Within HSE06 hybrid DFT, K2MgHfSe4 [P2/c, no. 13] is found to have a calculated energy gap of 2.50 eV. Within DD-r2SCANH with spin-orbit coupling, RbCuC2 [P42/mmc, no. 131] is found to have a calculated energy gap of 4.06 eV. Sr2CuBS4 [Fddd, no. 70] was studied in DFT (PBE), where its calculated energy gap equals 1.97 eV. LiZnVO4 [I212121] was studied in HSE06 hybrid DFT, where its calculated energy gap equals 4.78 eV. RbK3Pt2Te4 [Pmm2, no. 25] was studied in r2SCAN+rVV10, where its calculated energy gap equals 1.00 eV. Within r2SCAN meta-GGA, VCoNi5 [Cm] is found to have a calculated energy gap of 0.00 eV. Within r2SCAN+U, lithium nickel oxide [C2/m, no. 12] is found to have a calculated energy gap of 0.58 eV. In the lab, LiNiO2 (R-3m) shows a band gap of 0.4 eV (powder). Zn3PBr3 [Pm, no. 6] was studied in HSE06 hybrid DFT, where its calculated energy gap equals 2.76 eV. TlSbSe2 [Pm, no. 6] was studied in HSE06 hybrid DFT, where its calculated energy gap equals 0.78 eV. In experiments on TlSbSe2 (monoclinic, P21), the band gap is 0.82 eV (single crystal). Zr2OSe3 [P-3m1, no. 164] was studied in HSE06 hybrid DFT, where its calculated energy gap equals 0.86 eV. W2NiC2 [I4/mmm, no. 139] was studied in r2SCAN meta-GGA, where its calculated energy gap equals 0.00 eV. NaLiS [P-62m] was studied in HSE06 hybrid DFT, where its calculated energy gap equals 4.14 eV. Within HSE06 hybrid DFT, germanium disulfide [I-42d, no. 122] is found to have a calculated energy gap of 3.70 eV. When GeS2 (amorphous) is measured, the optical gap is 3.07 eV (298 K, Tauc gap). Within DFT (PBE), TlNi2Se2 [I4/mmm, no. 139] is found to have a calculated energy gap of 0.00 eV. Experimentally, it has a band gap of 0 eV (metallic, no gap). NaBiHf2O6 [Amm2, no. 38] was studied in HSE06 hybrid DFT, where its calculated energy gap equals 4.77 eV. Ta6CN2 [P-3m1, no. 164] was studied in r2SCAN meta-GGA, where its calculated energy gap equals 0.00 eV. Within HSE06 hybrid DFT, LiMn4GaAs4 [I-42m] is found to have a calculated energy gap of 1.27 eV. Li2Ag4(CO3)3 [P1, no. 1] was studied in HSE06 hybrid DFT, where its calculated energy gap equals 2.47 eV. PaAl2 [I41/amd, no. 141] was studied in r2SCAN meta-GGA, where its calculated energy gap equals 0.00 eV. Mg2VNi3Sb3 [P3m1, no. 156] was studied in DFT (PBE), where its calculated energy gap equals 0.00 eV. mercury(II) bromide iodide [Cmc21, no. 36] was studied in r2SCAN+rVV10, where its calculated energy gap equals 2.26 eV. Measurements on HgIBr (alloy, Cmc21) find a band gap of 2.7 eV (approximate absorption edge from UV-vis diffuse reflectance). Within r2SCAN+U, BaFe2O4 [P-62c] is found to have a calculated energy gap of 3.61 eV. Within r2SCAN meta-GGA, Lu3Ir3Ga8 [Immm, no. 71] is found to have a calculated energy gap of 0.00 eV. CdFeF5 [Immm, no. 71] was studied in r2SCAN meta-GGA, where its calculated energy gap equals 2.38 eV.